DFT results

Task: estimate the DFT (PBE) result for K1 S2 Y1 in R-3m (at 2 GPa).
Answer: average volume per atom 25.2 A^3/atom
Measurements on K1 S2 Y1 (R-3m) at ambient pressure find a volume of 25.54 Å³/atom (293 K, diffraction).

Q: What does DFT (PBE) give for rhodium dioxide in P42/mnm?
A: The average volume per atom is 10.7 A^3/atom.

Task: estimate the DFT (PBEsol) result for wurtzite gallium nitride.
Answer: average volume per atom 11.4 A^3/atom
Experiment gives GaN (P63mc) a volume of 11.52 Å³/atom (diffraction).

Q: What does DFT (PBE) give for wurtzite beryllium oxide in P63mc?
A: The average volume per atom is 7.1 A^3/atom.
Experimentally, it has a volume of 6.90 Å³/atom (diffraction).

Q: What does r2SCAN meta-GGA give for rock-salt HfN in Fm-3m (+1% uniaxial strain along [001])?
A: The average volume per atom is 11.7 A^3/atom.
Experimentally, unstrained HfN (Fm-3m) has a volume of 11.53 Å³/atom (diffraction).

Q: What does DFT (PBEsol) give for zinc telluride in R3m?
A: The average volume per atom is 27.9 A^3/atom.
Experimentally, ZnTe (F-43m) has a volume of 28.22 Å³/atom (diffraction).

Q: What does rSCAN give for Be2C in Fm-3m (-0.8% uniaxial strain along [111])?
A: The average volume per atom is 6.6 A^3/atom.
In experiments on unstrained Be2C (Fm-3m), the volume is 6.77 Å³/atom (diffraction).

Task: estimate the PET-MAD-S 1.6+D3(BJ) (machine-learned potential) result for RbN3 in P4/mmm (at 12 GPa).
Answer: average volume per atom 14.4 A^3/atom